| Formula | Space group | expt. | Method | Atomic volume [Å³/atom] |
|---|---|---|---|---|
| CoCaSi2O6 pyroxene | - | volume = 11.09 Å³/atom (diffraction) | r2SCAN+rVV10 | 10.9 |
| tetragonal Ta3Eu2RbO10 | P4/mmm | - | r2SCAN | 14.7 |
| orthorhombic AuPbCl2F | Cmme | - | HSE06 | 25.9 |
| monoclinic CsAs4O6F | C2/m | - | r2SCAN+rVV10 | 17.6 |
| tetragonal MnLi2TeSe | P4_2mc | - | r2SCAN | 23.4 |
| PbF2 | P-62m | PbF2 (Fm-3m): volume = 17.46 Å³/atom (diffraction) | r2SCAN | 15.5 |
| monoclinic CoFe3YB4 | P2_1/m | - | r2SCAN | 9.9 |
| ScGa2 | Cmmm | ScGa2 (Imma): volume = 18.06 Å³/atom (diffraction) | r2SCAN | 17.7 |
| orthorhombic calcium silicon nitride | P2_12_12_1 | CaSiN2 (Pbca): volume = 12.11 Å³/atom (150 K, diffraction) | HSE06 | 11.9 |
| orthorhombic VLi2F4 | Imma | - | r2SCAN+U | 10.6 |
| monoclinic CdNa2O2 | P2_1/c | - | HSE06 | 14.4 |
| tetragonal perovskite rubidium tantalate | P4mm | RbTaO3 (C2/m): volume = 16.53 Å³/atom (diffraction) | r2SCAN | 13.3 |
| triclinic Th5Gd2O13 | P1 | - | r2SCAN | 15.2 |
| tetragonal Co2Sr2O5 | P4/nbm | Co2Sr2O5 (Ima2): volume = 13.36 Å³/atom (diffraction) | r2SCAN+U | 13.0 |
| orthorhombic BeSiF6 | Imm2 | - | HSE06 | 11.5 |
| orthorhombic HfCs2SeS2 | Cmcm | - | r2SCAN | 34.6 |